We ran PET-OMat-S (machine-learned potential) on LaPd2Ga [R-3m] and found that its C44 is 20.76 GPa, its νH is 0.350, its aggregate compressional wave velocity VP is 3.783 km/s, its polycrystalline shear wave velocity is 1.819 km/s and its Debye characteristic temperature from elastic data is 220.7 K.
We ran PBEsol on tetragonal ordered MgMnSe0.5Te1.5 [P-4m2] (remark: not the ground state) and found that its C44 is 15.36 GPa, its largest on-site spin moment is 4.362 Bohr magnetons, its νH is 0.377, its aggregate compressional wave velocity VP is 3.683 km/s, its polycrystalline shear wave velocity is 1.637 km/s and its Debye characteristic temperature from elastic data is 176.5 K.
When rhombohedral CoNi2Pd intermetallic [R-3m] is calculated with PET-OMat-S (machine-learned potential), the C44 is 68.55 GPa, the νH is 0.305, the aggregate compressional wave velocity VP is 5.554 km/s, the polycrystalline shear wave velocity is 2.941 km/s and the Debye characteristic temperature from elastic data is 426.4 K.
When Y2OsAgC [P4/mmm] is calculated with MACE-MPA-0 (machine-learned potential), the C44 is 35.90 GPa, the νH is 0.290, the aggregate compressional wave velocity VP is 4.764 km/s, the polycrystalline shear wave velocity is 2.590 km/s and the Debye characteristic temperature from elastic data is 319.4 K.
When trigonal Ga9NAs8 [P31m] is calculated with GFN1-xTB (tight binding), the C44 is 27.07 GPa, the νH is 0.283, the empirical-model Hv is 4.547 GPa, the aggregate compressional wave velocity VP is 4.429 km/s, the polycrystalline shear wave velocity is 2.437 km/s and the Debye characteristic temperature from elastic data is 286.1 K.
When tetragonal ordered Ta0.5Nb0.5Ru2Rh [P4/mmm] is calculated with PET-OMat-S (machine-learned potential), the C44 is 166.3 GPa, the νH is 0.298, the aggregate compressional wave velocity VP is 5.724 km/s, the polycrystalline shear wave velocity is 3.069 km/s and the Debye characteristic temperature from elastic data is 415.7 K.
When rhombohedral Ta3Mo2 intermetallic [R-3m] is calculated with EAM (force field), the C44 is 79.60 GPa, the νH is 0.321, the aggregate compressional wave velocity VP is 4.804 km/s, the polycrystalline shear wave velocity is 2.468 km/s and the Debye characteristic temperature from elastic data is 319.9 K.
We ran MACE-MPA-0 (machine-learned potential) on tetragonal magnesium iron nickel carbide (MgFeNi2C) [P4/mmm] and found that its C44 is 71.27 GPa, its νH is 0.292, its aggregate compressional wave velocity VP is 6.260 km/s, its polycrystalline shear wave velocity is 3.396 km/s and its Debye characteristic temperature from elastic data is 505.0 K.
When tetragonal Hf3CN2 [I4/mmm] is calculated with PET-OMAD-S (machine-learned potential), the C44 is 134.6 GPa, the νH is 0.228, the aggregate compressional wave velocity VP is 5.893 km/s, the polycrystalline shear wave velocity is 3.499 km/s and the Debye characteristic temperature from elastic data is 508.9 K.
When tetragonal barium cobalt antimonide (BaCo2Sb2) [I4/mmm] is calculated with PET-OMat-S (machine-learned potential), the C44 is 30.67 GPa, the νH is 0.291, the aggregate compressional wave velocity VP is 3.333 km/s, the polycrystalline shear wave velocity is 1.809 km/s and the Debye characteristic temperature from elastic data is 209.8 K.
In experiments on Zr2Co (I4/mcm), the Debye temperature is 260 K (polycrystal, calorimetric, T^3 term of low-temperature specific heat at 9 T). In experiments on Zr2Co (tetragonal CuAl2-type, I4/mcm), the transverse speed of sound is 1.736 km/s (300 K, ultrasonic sound velocity). We ran EAM (force field) on tetragonal Zr2Co intermetallic [I4/mmm] and found that its C44 is 70.20 GPa, its νH is 0.343, its aggregate compressional wave velocity VP is 4.940 km/s, its polycrystalline shear wave velocity is 2.417 km/s and its Debye characteristic temperature from elastic data is 306.6 K.
We ran MACE-MPA-0 (machine-learned potential) on trigonal RbScGeCl6 [P312] and found that its C44 is 4.96 GPa, its νH is 0.338, its aggregate compressional wave velocity VP is 2.913 km/s, its polycrystalline shear wave velocity is 1.440 km/s and its Debye characteristic temperature from elastic data is 150.1 K.
When tetragonal Ti4TaAg3Al2 intermetallic [P4mm] is calculated with MACE-MPA-0 (machine-learned potential), the C44 is 83.73 GPa, the νH is 0.330, the aggregate compressional wave velocity VP is 5.203 km/s, the polycrystalline shear wave velocity is 2.622 km/s and the Debye characteristic temperature from elastic data is 341.0 K.
When tetragonal V6WPt intermetallic [I4/mmm] is calculated with MACE-MPA-0 (machine-learned potential), the C44 is 75.34 GPa, the νH is 0.351, the aggregate compressional wave velocity VP is 5.816 km/s, the polycrystalline shear wave velocity is 2.789 km/s and the Debye characteristic temperature from elastic data is 387.6 K.
When Ta4GaC2P [P-6m2] is calculated with MACE-MPA-0 (machine-learned potential), the C44 is 156.1 GPa, the νH is 0.266, the aggregate compressional wave velocity VP is 5.556 km/s, the polycrystalline shear wave velocity is 3.137 km/s and the Debye characteristic temperature from elastic data is 433.1 K.
When tetragonal Ta3TiRh4 intermetallic [I4/mmm] is calculated with PET-OMat-S (machine-learned potential), the C44 is 85.02 GPa, the νH is 0.373, the aggregate compressional wave velocity VP is 4.748 km/s, the polycrystalline shear wave velocity is 2.140 km/s and the Debye characteristic temperature from elastic data is 286.8 K.